Relaxed structures from a DFT study of Sr on In's site in In2O3 (Ia-3)

They can include metastable forms and reference structures, such as a clean host or a free molecule. Learned potentials proposed many of the starting structures, and made any amorphous part.

A periodic cell (In31O48Sr, net moment 1 μB), relaxed in HSE06:
80
Lattice="0 0 -10.1568 0 10.1568 0 10.1568 0 0" pbc="T T T"
In 10.153 5.072 -10.152
Sr 0.019 0.022 -10.126
In 5.059 0.024 -10.145
In 7.586 7.284 -10.119
In 2.637 7.835 -9.992
O 3.596 1.318 -9.189
O 6.48 3.738 -9.194
O 1.417 6.334 -9.163
O 8.594 8.733 -9.018
O 0.976 3.602 -8.84
O 6.032 6.476 -8.799
O 4.186 8.735 -8.805
O 6.358 0.977 -8.736
O 9.007 1.558 -8.732
O 3.736 4.093 -8.748
O 8.809 6.006 -8.736
O 1.446 8.979 -8.589
In 5.059 2.534 -7.971
In 10.112 7.583 -7.91
In 7.914 0.037 -7.595
In 2.194 5.04 -7.619
In 7.265 5.061 -7.619
In 2.883 10.133 -7.592
In 10.118 2.554 -7.275
In 5.108 7.611 -7.25
O 1.319 0.975 -6.543
O 8.798 4.119 -6.485
O 3.735 6.043 -6.512
O 6.418 9.192 -6.472
O 4.097 1.419 -6.433
O 6.036 3.654 -6.425
O 0.968 6.48 -6.409
O 9.184 8.736 -6.357
O 1.408 3.736 -6.069
O 8.713 1.344 -6.006
O 6.51 6.422 -6.036
O 3.677 8.806 -6.034
In 5.09 0.013 -5.091
In 10.143 0.015 -5.086
In 2.534 2.21 -5.125
In 7.611 2.898 -5.068
In 5.076 5.079 -5.087
In 10.153 5.073 -5.094
In 2.545 7.271 -5.102
In 7.62 7.972 -5.06
O 6.481 1.364 -4.116
O 3.645 3.744 -4.127
O 8.729 6.417 -4.109
O 1.433 8.83 -4.11
O 0.963 1.451 -3.817
O 3.76 0.991 -3.703
O 9.184 3.692 -3.748
O 6.418 4.129 -3.653
O 1.356 6.041 -3.691
O 4.11 6.505 -3.738
O 6.052 8.748 -3.728
O 8.838 9.181 -3.598
In 0.019 7.581 -2.959
In 5.07 2.562 -2.899
In 7.253 0.036 -2.551
In 2.237 0.063 -2.637
In 2.886 5.091 -2.547
In 7.969 5.106 -2.54
In 0.013 2.579 -2.244
In 5.092 7.604 -2.206
O 8.718 1.148 -1.553
O 4.115 3.685 -1.363
O 1.334 4.157 -1.439
O 6.45 6.069 -1.414
O 1.254 8.502 -1.393
O 3.658 9.151 -1.433
O 5.975 1.425 -1.343
O 9.229 6.621 -1.319
O 1.555 1.425 -1.174
O 8.726 3.816 -0.982
O 3.706 6.411 -0.96
O 6.452 8.832 -0.976
In 7.588 2.237 -0.033
In 2.55 2.894 -0.036
In 5.095 5.064 -0.003

A periodic cell (In31O48Sr, charge +3), relaxed in HSE06 with forces of up to 0.25 eV/Å left:
80
Lattice="0 0 -10.1568 0 10.1568 0 10.1568 0 0" pbc="T T T"
In 7.551 7.231 -10.126
In 2.911 7.69 -10.047
O 1.637 9.528 -9.681
O 3.595 1.301 -9.188
O 6.502 3.72 -9.237
O 1.425 6.612 -9.124
O 9.085 1.425 -8.901
O 0.971 3.716 -8.892
O 8.539 8.636 -8.905
O 6.369 0.979 -8.762
O 3.726 4.085 -8.786
O 8.789 5.932 -8.796
O 5.978 6.45 -8.84
O 4.113 8.748 -8.725
O 1.144 9.476 -8.509
In 5.079 2.552 -8.01
In 9.921 7.434 -7.817
In 7.918 0.046 -7.613
In 2.21 5.049 -7.635
In 7.246 5.037 -7.647
In 3.057 0.06 -7.494
In 10.116 2.522 -7.406
In 5.124 7.582 -7.235
O 8.806 4.08 -6.562
O 1.36 0.894 -6.526
O 6.041 3.657 -6.476
O 3.719 6.059 -6.521
O 6.423 9.178 -6.497
O 4.159 1.48 -6.41
O 0.96 6.452 -6.413
O 9.231 8.697 -6.276
O 1.402 3.672 -6.154
O 8.771 1.323 -6.085
O 6.525 6.407 -6.064
O 3.651 8.811 -5.989
In 7.611 2.861 -5.159
In 5.119 0.004 -5.108
In 2.547 2.224 -5.143
In 0.001 4.988 -5.143
In 5.071 5.059 -5.135
In 2.55 7.252 -5.062
In 7.604 7.954 -5.067
In 10.138 0.019 -5.028
O 6.49 1.354 -4.189
O 3.646 3.73 -4.172
O 8.682 6.356 -4.101
O 1.443 8.774 -3.85
O 1.024 1.447 -3.791
O 9.172 3.638 -3.821
O 4.117 6.471 -3.757
O 6.055 8.733 -3.757
O 3.796 0.983 -3.723
O 6.385 4.078 -3.724
O 1.339 5.978 -3.722
O 8.844 9.189 -3.55
In 10.106 7.487 -3.049
In 5.078 2.547 -2.937
In 2.348 0.093 -2.612
In 7.173 0.063 -2.626
In 2.895 5.01 -2.614
In 7.896 5 -2.64
In 10.155 2.609 -2.275
In 5.143 7.572 -2.263
O 8.601 1.303 -1.718
O 1.352 4.093 -1.458
O 6.516 6.055 -1.457
O 5.942 1.405 -1.371
O 4.083 3.603 -1.388
O 3.626 9.044 -1.399
O 1.405 1.228 -1.097
O 3.769 6.293 -1.051
O 9.5 6.992 -1.146
O 8.752 3.924 -1.035
O 6.496 8.832 -0.98
Sr 9.626 9.835 -0.463
In 7.603 2.272 -0.08
In 5.125 4.973 -0.064
In 0.043 5.167 -0.073
In 5.069 0.016 -0.013
In 2.512 2.844 -0.033

A periodic cell (In31O48Sr, charge +3, net moment 2 μB), relaxed in HSE06 with forces of up to 0.28 eV/Å left:
80
Lattice="0 0 -10.1568 0 10.1568 0 10.1568 0 0" pbc="T T T"
In 7.554 7.246 -10.12
In 2.95 7.649 -9.989
O 1.648 9.359 -9.735
O 3.542 1.295 -9.225
O 6.499 3.727 -9.239
O 1.442 6.537 -9.099
O 9.064 1.455 -8.884
O 0.973 3.694 -8.893
O 8.515 8.637 -8.879
O 6.351 0.985 -8.765
O 3.741 4.099 -8.776
O 8.786 5.942 -8.796
O 5.972 6.458 -8.844
O 4.139 8.766 -8.71
O 1.062 9.393 -8.558
In 5.066 2.543 -8.014
In 9.934 7.444 -7.816
In 7.241 5.044 -7.652
In 7.918 0.061 -7.608
In 2.203 5.043 -7.623
In 2.989 0.045 -7.512
In 10.123 2.512 -7.39
In 5.126 7.592 -7.227
O 8.801 4.084 -6.573
O 1.353 0.903 -6.48
O 6.029 3.655 -6.483
O 3.718 6.058 -6.526
O 6.43 9.184 -6.498
O 4.136 1.464 -6.441
O 0.953 6.46 -6.398
O 9.232 8.697 -6.261
O 8.77 1.325 -6.065
O 1.392 3.676 -6.136
O 6.523 6.408 -6.062
O 3.643 8.811 -5.994
In 7.593 2.865 -5.179
In 10.142 5.008 -5.153
In 5.126 0.013 -5.137
In 2.543 2.219 -5.139
In 5.058 5.061 -5.144
In 2.546 7.242 -5.074
In 7.604 7.962 -5.071
In 10.136 0.02 -5.012
O 6.494 1.358 -4.189
O 3.64 3.726 -4.171
O 8.674 6.374 -4.088
O 9.136 3.661 -3.852
O 1.439 8.754 -3.884
O 3.808 0.987 -3.754
O 4.112 6.476 -3.762
O 6.064 8.742 -3.765
O 1.039 1.438 -3.68
O 6.366 4.083 -3.733
O 1.323 5.973 -3.708
O 8.863 9.206 -3.526
In 10.102 7.491 -3.027
In 5.08 2.548 -2.939
In 7.859 5.018 -2.659
In 2.429 10.144 -2.674
In 7.191 0.07 -2.621
In 2.892 5.012 -2.62
In 10.089 2.677 -2.308
In 5.145 7.583 -2.271
O 8.632 1.318 -1.688
O 1.346 4.056 -1.462
O 6.516 6.079 -1.458
O 5.954 1.41 -1.377
O 4.094 3.616 -1.393
O 3.675 9.023 -1.406
O 1.518 1.206 -1.168
O 8.738 3.968 -1.051
O 3.762 6.282 -1.056
O 9.545 7.048 -1.106
O 6.523 8.85 -0.982
Sr 9.644 9.843 -0.4
In 7.6 2.279 -0.067
In 5.136 4.985 -0.069
In 0.046 5.178 -0.058
In 5.069 0.015 -0.018
In 2.547 2.912 -0.019

A periodic cell (In31O48Sr, charge +1), relaxed in DD-RSH-CAM with forces of up to 0.26 eV/Å left:
80
Lattice="0 0 -10.1568 0 10.1568 0 10.1568 0 0" pbc="T T T"
In 10.107 5.097 -10.154
Sr 0.003 0.002 -10.138
In 7.614 7.302 -10.126
In 2.568 7.895 -10.138
O 3.21 1.102 -9.62
O 6.486 3.779 -9.176
O 1.431 6.318 -9.212
O 8.598 8.756 -8.998
O 6.231 1.016 -8.766
O 0.952 3.639 -8.829
O 6.042 6.493 -8.808
O 4.144 8.764 -8.818
O 8.943 1.568 -8.702
O 3.755 4.022 -8.708
O 8.811 6.04 -8.733
O 1.416 8.952 -8.584
In 5.153 2.611 -7.899
In 10.102 7.596 -7.897
In 7.904 0.043 -7.586
In 2.168 5.063 -7.603
In 7.284 5.121 -7.606
In 2.824 10.029 -7.542
In 5.096 7.625 -7.281
In 10.096 2.56 -7.248
O 4.046 1.391 -6.598
O 8.793 4.139 -6.491
O 3.725 6.031 -6.514
O 6.415 9.215 -6.494
O 1.318 0.964 -6.436
O 6.062 3.699 -6.396
O 0.963 6.469 -6.424
O 9.172 8.761 -6.353
O 1.385 3.716 -6.051
O 6.493 6.456 -6.051
O 8.74 1.366 -5.966
O 3.695 8.78 -6.032
In 5.099 0.004 -5.117
In 2.517 2.188 -5.089
In 7.597 2.917 -5.073
In 5.083 5.105 -5.075
In 10.137 5.113 -5.1
In 2.542 7.243 -5.106
In 7.631 7.991 -5.066
In 10.141 0.002 -5.032
O 1.437 8.796 -4.184
O 6.458 1.38 -4.136
O 3.659 3.716 -4.129
O 8.752 6.461 -4.098
O 3.742 0.953 -3.763
O 9.135 3.742 -3.793
O 6.079 8.765 -3.753
O 6.408 4.142 -3.651
O 1.356 6.032 -3.677
O 4.113 6.494 -3.746
O 8.843 9.204 -3.604
O 1.03 1.389 -3.531
In 5.066 2.553 -2.905
In 0.035 7.615 -2.887
In 7.279 0.052 -2.574
In 2.896 5.091 -2.58
In 7.934 5.167 -2.554
In 2.338 10.006 -2.632
In 10.02 2.655 -2.316
In 5.133 7.606 -2.233
O 8.757 1.19 -1.54
O 1.296 4.021 -1.483
O 1.183 8.641 -1.453
O 3.848 9.103 -1.473
O 6.01 1.433 -1.367
O 4.115 3.719 -1.363
O 6.429 6.1 -1.409
O 9.188 6.555 -1.33
O 8.69 3.838 -1.002
O 3.67 6.38 -0.971
O 6.578 8.846 -1.004
O 2.222 1.152 -0.57
In 5.113 10.094 -0.064
In 7.565 2.264 -0.033
In 2.541 3.16 -0.023
In 5.112 5.109 -0.013

A periodic cell (In31O48Sr, charge +2, atomic moments summing to 0.8 μB), relaxed in r2SCAN with forces of up to 1.25 eV/Å left:
80
Lattice="0 0 -10.1568 0 10.1568 0 10.1568 0 0" pbc="T T T"
In 5.146 5.099 -10.154
In 7.526 2.268 -10.078
In 10.143 4.999 -10.136
In 7.645 7.343 -10.131
In 2.763 7.766 -9.899
Sr 0.477 0.465 -9.579
O 3.547 1.295 -9.209
O 6.479 3.783 -9.162
O 1.432 6.287 -9.207
O 8.758 8.85 -9.141
O 0.976 3.513 -8.849
O 8.816 5.995 -8.771
O 6.074 6.526 -8.807
O 4.271 8.744 -8.757
O 6.305 0.972 -8.729
O 8.9 1.661 -8.664
O 3.758 4.121 -8.733
O 1.57 8.865 -8.558
In 10.124 7.565 -7.965
In 5.041 2.545 -7.946
In 7.902 0.012 -7.625
In 2.195 5.038 -7.603
In 7.265 5.087 -7.609
In 2.974 10.088 -7.54
In 10.086 2.61 -7.192
In 5.104 7.579 -7.219
O 1.302 0.94 -6.636
O 8.786 4.163 -6.464
O 3.723 6.039 -6.496
O 6.41 9.182 -6.494
O 4.107 1.411 -6.412
O 6.031 3.636 -6.416
O 0.966 6.497 -6.413
O 9.197 8.714 -6.43
O 8.716 1.332 -6.005
O 1.412 3.742 -6.044
O 6.495 6.389 -6.034
O 3.648 8.796 -5.952
In 2.558 2.205 -5.138
In 7.605 2.883 -5.084
In 5.068 5.056 -5.084
In 10.143 5.114 -5.087
In 2.517 7.26 -5.055
In 7.599 7.936 -5.128
In 10.147 10.135 -5.133
In 5.106 10.154 -5.084
O 6.518 1.332 -4.108
O 3.646 3.722 -4.114
O 8.672 6.39 -4.114
O 0.986 1.411 -3.864
O 1.384 8.794 -3.898
O 9.21 3.665 -3.758
O 5.985 8.684 -3.755
O 8.738 9.173 -3.77
O 3.816 0.987 -3.662
O 6.434 4.107 -3.657
O 4.104 6.486 -3.734
O 1.321 6.06 -3.648
In 10.03 7.582 -2.957
In 5.127 2.554 -2.894
In 2.285 0.086 -2.612
In 2.916 5.091 -2.569
In 7.204 10.068 -2.624
In 7.971 5.05 -2.532
In 0.214 2.681 -2.339
In 5.074 7.585 -2.199
O 9.156 0.388 -1.521
O 9.962 9.503 -1.487
O 6.215 1.404 -1.367
O 4.204 3.669 -1.355
O 1.392 4.215 -1.419
O 6.501 6.069 -1.409
O 9.266 6.517 -1.323
O 3.512 9.103 -1.324
O 1.608 1.511 -1.222
O 8.801 3.542 -1.053
O 3.721 6.385 -0.966
O 6.432 8.824 -0.992
In 5.043 0.015 -0.013
In 2.634 2.966 -0.042
